Simulation summary

formula  space group  case  functional  remark  V/N [A^3/atom]  lab value
In2HfBr2I4  C2/m  -  HSE06 hybrid DFT  -  40  -
Sn3NiAg2La3  No. 189  -  DFT (PBEsol)  -  24  -
PtAgTlF6  No. 149  -  PET-MAD-S 1.6 (machine-learned potential)  -  19  -
C5H5N3O  No. 2  at 6 GPa  HSE06+D3(BJ)  -  8  C5H5N3O (P-1) at ambient pressure: volume = 9.55 Å³/atom (10 K, diffraction)
Mn5Sc4Y  No. 123  -  DFT (PBEsol)  -  17  -
Ni9Co2As  No. 123  -2.4% biaxial strain in the (001) plane  DFT (PBEsol)  -  10  -
KLaBaS3  No. 63  -  WC  doubtful: the cell's symmetry or starting geometry may have kept it from a lower structure  55  -
PtCo6Ge4  No. 156  -1.5% biaxial strain in the (0001) plane  HSE06 hybrid DFT  doubtful: this method may have relaxed the cell to another structure than the given one  13  -
Be2Hg2MgTe5  No. 160  at 3 GPa  DFT (PBEsol)  -  28  -
HfLu2SrO6  No. 148  -  HSE06 hybrid DFT  -  15  -
β-MoSi2  -  +0.8% biaxial strain in the (10-10) plane  DFT (PBEsol)  -  13  unstrained MoSi2 (I4/mmm): volume = 13.42 Å³/atom (diffraction)
PtVTe4  No. 10  -  vdW-DF2  -  30  -